* MnFe3Ni2Ge2 (Fmmm): PBEsol volume 11.5 Å³ per atom
* TiGeO4 (Cmmm), +0.75% uniaxial strain along [001]: r2SCAN longest distance from O to its first shell of neighbours 1.986 Å, mean transverse strain -0.242 %
* ordered Zr$_{0.5}$Ti$_{0.5}$Cl$_3$ (Fm$\bar{3}$m, No. 225): SevenNet-l3i5 (machine-learned potential) (remark: not the ground state) volume 30.8 Å³ per atom
* In$_2$Ga$_3$Al$_2$Sb$_7$ (R3m, No. 160): PBEsol lowest optical phonon at the zone centre (negative if imaginary) 23.33 cm⁻¹, mean lattice thermal conductivity at 300 K 8.861 W/(m K), lattice thermal conductivity across the c axis at 300 K 10.08 W/(m K), lattice thermal conductivity along the c axis at 300 K 6.427 W/(m K), mean lattice thermal conductivity at 300 K with a single isotope of each element 8.961 W/(m K)
* LuSc$_5$N$_6$ (P$\bar{3}$m1, No. 164): HSE06 volume 11.7 Å³ per atom
* ZrPdSn (P6$_3$mc, No. 186): r2SCAN (remark: doubtful) resistivity at 300 K 50.5 μΩ cm
* Ta$_2$MoSi (Ama2, No. 40): r2SCAN (remark: doubtful) resistivity at 300 K 89.3 μΩ cm
* PMCA Cu$_2$ZnSnS$_4$, -2.4% (001) biaxial strain: PET-OMAD-S (machine-learned potential) volume 19.1 Å³ per atom [experiment: unstrained Cu2ZnSnS4 (I-4): volume 20.02 Å³/atom (293 K, diffraction)]
* Sr$_2$MnPbTe$_4$ (P2/m, No. 10): PET-OMat-S (machine-learned potential) shear modulus (Hill average) 18.05 GPa, Young's modulus (Hill average) 46.58 GPa, Poisson's ratio (Hill average) 0.290, longitudinal speed of sound in a polycrystal 3.255 km/s, transverse speed of sound in a polycrystal 1.769 km/s, elastic Debye temperature 181.2 K
* WPt$_2$ (I4/mmm, No. 139): r2SCAN Drude plasma energy (mean over directions) 2.435 eV, Drude plasma energy (in the basal plane) 2.635 eV, Drude plasma energy (along c) 1.976 eV, resistivity times mean free path, ρλ (mean over directions) 34.97 10⁻¹⁶ Ω m², resistivity times mean free path, ρλ (in the basal plane) 31.71 10⁻¹⁶ Ω m², resistivity times mean free path, ρλ (along c) 44.02 10⁻¹⁶ Ω m²
* Au$_2$InGaSeTe$_3$ (P1, No. 1), pressurized to 6 GPa: PBEsol computed smallest direct gap 0.283 eV
* Ti$_3$Mo$_3$Sb$_2$ (R32, No. 155): r2SCAN+SOC volume 16.7 Å³ per atom
* TiRhPdAg (Pmmm, No. 47): PBEsol volume 14.7 Å³ per atom
* NaRuPb$_2$O$_6$ (R3, No. 146): MACE-MPA-0 (machine-learned potential) bulk modulus 49 GPa
* Sn2PtS4Se2 (C2/m), +1% biaxial strain in the (100) plane: r2SCAN+D3(BJ) longest distance from S to its first shell of neighbours 2.599 Å, strain normal to the (100) plane -1.438 %
* RbMgAgTe2 (I-4m2), +0.5% uniaxial strain along [001]: HSE06 computed smallest direct gap 2.348 eV
* MgAl$_2$B$_2$O$_7$ (R32, No. 155): PBEsol long-wavelength refractive index (mean over directions) 1.591, birefringence (extraordinary less ordinary index) -0.081
* Mg2CdHgSSe3 (Amm2): PBEsol bulk modulus 51 GPa
* SnSi$_2$ (Imma, No. 74), pressurized to 1 GPa: r2SCAN density of states within about 0.2 eV of the Fermi level 0.083 states/eV per atom
* RbMgZnBO3Br2 (R3): mBEEF computed band gap 4.92 eV
* Cu2CdGeS4 (I-42m): r2SCAN mean electron effective mass 0.14 electron masses
* Fe$_7$Al$_2$ (P$\bar{3}$m1, No. 164), pressurized to 9 GPa: CHGNet 0.3.0 (machine-learned potential) (remark: without LO-TO splitting) highest zone-center phonon frequency 336 cm⁻¹
* RuIr$_2$CuAl$_4$ (P4mm, No. 99): PET-OMat-S (machine-learned potential) shear modulus (Hill average) 93.57 GPa, Young's modulus (Hill average) 240.6 GPa, elastic constant C11 291.7 GPa, elastic constant C12 129.9 GPa, elastic constant C13 144.4 GPa, elastic constant C33 263.3 GPa
* V$_3$Mo$_2$ (I4/mmm, No. 139): PBEsol lowest optical phonon at the zone centre (negative if imaginary) 96.48 cm⁻¹, resistivity from phonons at 300 K (in the basal plane) 9.146 μΩ cm, resistivity from phonons at 300 K (along c) 12.94 μΩ cm, electron-phonon coupling constant λ 0.636, electrons' mean free path at 300 K 6.532 nm